- HfSn2GeO8 (space group #35): DFT-r2SCAN volume 11.5 Å³ per atom
- B19 TiAu, biaxial ε∥ = +1.5%, (001) plane: DFT-PBEsol volume 16.5 Å³ per atom [measured: unstrained TiAu (Pm-3m): volume 17.23 Å³/atom (diffraction)]